Compound & Symmetry & System & experimental value & Method & Remark & Cell volume per atom [Å³/atom] \\
\hline
V$_{4}$Co$_{5}$Sb$_{5}$ & I$\bar{4}$ & - & - & DFT-PBEsol & - & 16 \\
CuInBr$_{4}$ & I$\bar{4}$ & - & - & r2SCAN-L & doubtful: it relaxed to a cell whose proportions differ from the given one's by over 8% & 31 \\
Hg$_{6}$TeSe$_{5}$ & P1 & - & - & PET-OMat-S (machine-learned potential) & - & 30 \\
monoclinic AuKCl₄ & P2₁/c, #14 & - & volume = 27.61 Å³/atom (diffraction) & DFT (LDA) & - & 25 \\
MgY$_{2}$Cu$_{2}$ & P4/mbm & - & volume = 21.76 Å³/atom (diffraction) & DFT-r2SCAN & - & 22 \\
ordered PbSe$_{0.5}$Te$_{0.5}$ & R$\bar{3}$m & - & - & DFT-r2SCAN & - & 32 \\
InSeCl & Pmmn & - & - & r2SCAN+D3(BJ) & - & 26 \\
La$_{5}$Cd$_{2}$Sn & I4/mcm & -3.6% (001) biaxial strain & - & DFT-r2SCAN & - & 32 \\
MgCdZnSe$_{3}$ & P6$_{3}$mc & at p = 6 GPa & - & PET-OMat-S+D3(BJ) (machine-learned potential) & - & 23 \\
Zr4Ir2Co & R-3m & -2% biaxial strain in the (0001) plane & - & PET-OMat-S (machine-learned potential) & - & 19 \\
CSi$_{3}$ & P$\bar{4}$m2 & - & - & SevenNet-0 (machine-learned potential) & doubtful: it relaxed to a cell whose proportions differ from the given one's by over 8% & 15 \\
In$_{4}$P$_{2}$BiSb & Pm & - & - & DFT-r2SCAN & - & 31 \\
Ti$_{5}$Al$_{4}$ & P6$_{3}$/mcm & - & - & PET-OMat-S (machine-learned potential) & - & 16 \\
β-MoSi$_{2}$ & P6$_{2}$22 & - & MoSi2 (I4/mmm): volume = 13.42 Å³/atom (diffraction) & DFT-HSE06 & - & 13 \\
Ti$_{4}$MoAl$_{3}$ & P4/mmm & - & - & PET-OMat-S (machine-learned potential) & - & 16 \\
WTi$_{3}$O$_{8}$ & Immm & +1.2% (001) biaxial strain & - & DFT-PBEsol & doubtful & 11 \\
TiOsFeAl & F$\bar{4}$3m & +1.2% (001) biaxial strain & - & DFT-PBEsol & - & 13 \\
KNa$_{2}$YCl$_{6}$ & R3 & -1.5% (0001) biaxial strain & - & DFT-r2SCAN & - & 28 \\
IrGa & P6$_{3}$/mmc & - & IrGa (Pm-3m): volume = 13.55 Å³/atom (diffraction) & optB88-vdW & - & 17 \\
Co3Pt2Ni3 & R-3m & - & - & MACE-MPA-0 (machine-learned potential) & - & 12 \\
Mn$_{2}$Rh$_{3}$Sb & P$\bar{3}$m1 & -1.5% (0001) biaxial strain & - & DFT-PBEsol & - & 14 \\
MoO$_{5}$P & No. 15 & at 6 GPa & MoO5P (Cc) at ambient pressure: volume = 12.23 Å³/atom (300 K, diffraction) & DFT-PBEsol & - & 11 \\
perovskite KMgF$_{3}$ & Pm$\bar{3}$m & - & volume = 12.70 Å³/atom (diffraction) & DFT-r2SCAN & - & 13 \\
Pb$_{3}$Cd$_{2}$Se$_{2}$Te$_{3}$ & R3m & - & - & DFT-PBEsol & - & 29 \\
TiMo$_{15}$ & Pm$\bar{3}$m & - & - & HISS+SOC & - & 15 \\
SrTiH4 & R-3m & - & - & DFT-r2SCAN & - & 11 \\
CuCdGaS$_{3}$ & Cm & P1 ordering, 57% unlike pairs & - & DFT-PBEsol & - & 20 \\
LiMgSc$_{8}$Cd$_{2}$Zn$_{4}$ & P2/m & - & - & PET-OMat-S (machine-learned potential) & - & 20 \\
Co$_{2}$Ag$_{3}$Ni$_{3}$ & Amm2 & - & - & MACE-MPA-0 (machine-learned potential) & - & 14 \\
Cs$_{2}$PdHg$_{2}$Cl$_{8}$ & C2/m & - & - & rVV10 & - & 29 \\
tetragonal BaTiO$_{3}$ & - & uniaxially strained by -2.4% along [110] & unstrained BaTiO3 (P4mm): volume = 12.86 Å³/atom (diffraction) & CHGNet 0.3.0 (machine-learned potential) & - & 13 \\
ordered Ba$_{0.5}$Ca$_{0.5}$Ag$_{2}$GeS$_{4}$ & P222 & - & - & PET-OMAD-S (machine-learned potential) & - & 22 \\